Calculated properties

Q: What does PBE give for CsHSO3 in R3m, No. 160?
A: The ΔE_f is -1.4 eV/atom.

Task: estimate the PBE result for GdMnO3 in Pnma.
Answer: ΔE_f -2.6 eV/atom

Q: What does r²SCAN+U give for Na2Fe3O5 in P-3m1, No. 164?
A: The ΔE_f is -1.7 eV/atom.

Q: What does r²SCAN+U give for Li4Fe5(PO4)6 in P-1, No. 2?
A: The ΔE_f is -2.3 eV/atom.

Q: What does PBE give for Nb3S5 in Cm, No. 8?
A: The ΔE_f is -1.1 eV/atom.

Q: What does r²SCANh give for alpha-AgF2 in Pbca?
A: The ΔE_f is -1.3 eV/atom.
In the lab, it shows a formation enthalpy of -365.44 kJ/mol.

Task: estimate the PBE result for chalcostibite CuSbS2 in Pnma (no spin).
Answer: ΔE_f -0.3 eV/atom
Experimentally, CuSbS2 (Pnma) has a formation enthalpy of -126.9 kJ/mol, or -0.3288 eV/atom (powder, 298 K, EMF with a Cu+ solid electrolyte).

Task: estimate the r²SCAN+U result for BaFe(SO4)2 in C2/m, No. 12.
Answer: ΔE_f -2.1 eV/atom

Q: What does r2SCAN give for LiIn2SbO6 in Pc, No. 7?
A: The ΔE_f is -1.8 eV/atom.

Q: What does r²SCAN+rVV10 give for RbAu2Br6Cl in Cc, No. 9?
A: The ΔE_f is -0.6 eV/atom.

Task: estimate the PBE result for ZrTiW in Imma, No. 74.
Answer: ΔE_f 0.0 eV/atom

Q: What does r2SCAN give for EuB2O3F2 in Pnc2, No. 30?
A: The ΔE_f is -3.1 eV/atom.

Q: What does PBE give for NaB2F7 in P2_1, No. 4?
A: The ΔE_f is -2.9 eV/atom.

Task: estimate the HSE06 result for LaCuOSe (lanthanum copper oxyselenide) in P4/nmm, No. 129.
Answer: ΔE_f -2.2 eV/atom

Task: estimate the r2SCAN result for 1T-palladium diselenide.
Answer: ΔE_f -0.3 eV/atom

Q: What does r2SCAN give for TlIn3Se4 in I422, No. 97?
A: The ΔE_f is -0.6 eV/atom.

Task: estimate the r2SCAN result for K2Fe3Se4 in Ibam.
Answer: ΔE_f -0.8 eV/atom

Q: What does HSEsol give for TlGe2Te3 in C2/m, No. 12?
A: The ΔE_f is -0.1 eV/atom.

Q: What does r2SCAN give for RhSbSe2S in Pnma, No. 62?
A: The ΔE_f is -0.4 eV/atom.

Q: What does r²SCAN+U give for BeAlMoO4 in Pnma, No. 62?
A: The ΔE_f is -2.8 eV/atom.

Task: estimate the r2SCAN result for YIrGa4 in Pmma, No. 51.
Answer: ΔE_f -0.6 eV/atom

Task: estimate the PBE result for K2UTe3 in C2/m, No. 12.
Answer: ΔE_f -0.9 eV/atom

Q: What does HSE06 give for Mg4TiSi3O12 in P1, No. 1?
A: The ΔE_f is -2.9 eV/atom.

Q: What does HSE06 give for KRa2Nb3O10 in P1?
A: The ΔE_f is -2.8 eV/atom.